First-principles data

triclinic Cr1 O7 P2 Zn1 (P1)
functional: r²SCAN
remark: without LO-TO splitting
highest zone-center phonon frequency: 1137 cm⁻¹

tetragonal Cu1 O1 Pd1 Sb1 (P4/nmm)
functional: GGA-PBEsol
remark: without LO-TO splitting
highest zone-center phonon frequency: 518 cm⁻¹

hexagonal Cu1 Li1 S1 (P-6m2)
functional: SG4
remark: without LO-TO splitting
highest zone-center phonon frequency: 316 cm⁻¹

cubic Ag1 Au1 Mg1 Ti1 (F-43m)
functional: PET-MAD-S 1.6 (machine-learned potential)
remark: without LO-TO splitting
highest zone-center phonon frequency: 254 cm⁻¹

orthorhombic C6 Ge5 W1 (C222)
functional: PET-OMAD-S (machine-learned potential)
remark: without LO-TO splitting
highest zone-center phonon frequency: 777 cm⁻¹

monoclinic Be2 Cd1 Se4 Zn1 (Pc)
functional: GGA-PBEsol
remark: without LO-TO splitting
highest zone-center phonon frequency: 513 cm⁻¹

orthorhombic Au1 Lu1 Pt1 Rh1 (Pmmm)
functional: HISS
remark: without LO-TO splitting
highest zone-center phonon frequency: 174 cm⁻¹

cubic Ba2 O6 Pt1 Zr1 (Fm-3m)
functional: r²SCAN
remark: without LO-TO splitting
highest zone-center phonon frequency: 778 cm⁻¹

cubic Ba2 O6 P1 Sb1 (Fm-3m)
functional: GGA-PBEsol
remark: without LO-TO splitting
highest zone-center phonon frequency: 691 cm⁻¹

rhombohedral F6 Ge1 Hg1 (R-3)
functional: r²SCAN
remark: without LO-TO splitting
highest zone-center phonon frequency: 630 cm⁻¹

SnGe5S2Te4 (Cm), +2% uniaxial strain along [100], other dimensions held
functional: PET-MAD-S 1.6 (machine-learned potential)
remark: without LO-TO splitting
highest zone-center phonon frequency: 223 cm⁻¹

TiRh3 (Pm-3m)
functional: vdW-DF3-opt2
remark: without LO-TO splitting
highest zone-center phonon frequency: 224 cm⁻¹

hexagonal Ca1 P1 Rh1 (P-6m2)
functional: LDA
remark: without LO-TO splitting
highest zone-center phonon frequency: 393 cm⁻¹

orthorhombic Mo1 Ta1 W2 (Immm), at a pressure of 16 GPa
functional: GGA-PBEsol
remark: without LO-TO splitting
highest zone-center phonon frequency: 275 cm⁻¹

rocksalt InP (Fm-3m), +0.5% (110) biaxial strain
functional: vdW-DF-C09
remark: without LO-TO splitting
highest zone-center phonon frequency: 172 cm⁻¹
measured: unstrained InP (zinc blende (B3), F-43m): highest zone-centre phonon = 306.9 cm⁻¹ (confocal micro-Raman)

monoclinic Cd4 S1 Se1 Te2 (Cm)
functional: HSEsol
remark: without LO-TO splitting
highest zone-center phonon frequency: 269 cm⁻¹

rhombohedral Ga2 Mg1 O6 Ti1 (R3)
functional: GGA-PBEsol
remark: without LO-TO splitting
highest zone-center phonon frequency: 684 cm⁻¹

hexagonal Bi1 S2 Ti1 (P-6m2), +5.4% shear deformation between [11-20] and [0001]
functional: r²SCAN
remark: without LO-TO splitting
highest zone-center phonon frequency: 390 cm⁻¹

stannite Cu2CdSnSe4
functional: GGA-PBEsol
remark: without LO-TO splitting
highest zone-center phonon frequency: 224 cm⁻¹

open-framework Si (Si24) (Cmcm), uniaxial [010] strain of -1.6%
functional: GGA-PBEsol
remark: without LO-TO splitting
highest zone-center phonon frequency: 541 cm⁻¹
measured: unstrained Si (Fd-3m): highest zone-centre phonon = 520.9 cm⁻¹ (Raman)

KRhS2 (P-3m1)
functional: HSE
remark: without LO-TO splitting
highest zone-center phonon frequency: 331 cm⁻¹

monoclinic O2 Sr1 (C2/c), -1.5% (001) biaxial strain
functional: r²SCAN
remark: without LO-TO splitting
highest zone-center phonon frequency: 903 cm⁻¹
measured: unstrained O2 Sr1 (I4/mmm): highest zone-centre phonon = 865 cm⁻¹ (powder, Raman)

B-V2O5 (C2/c), +4.5% (010) biaxial strain
functional: GGA-PBEsol
remark: without LO-TO splitting
highest zone-center phonon frequency: 931 cm⁻¹
measured: unstrained V2O5 (Pmmn): highest zone-centre phonon = 992 cm⁻¹ (Raman spectroscopy)

orthorhombic Cd1 O3 Sr2 (Immm), fixed Ca2CdO3 cell
functional: GGA-PBEsol
remark: without LO-TO splitting
highest zone-center phonon frequency: 473 cm⁻¹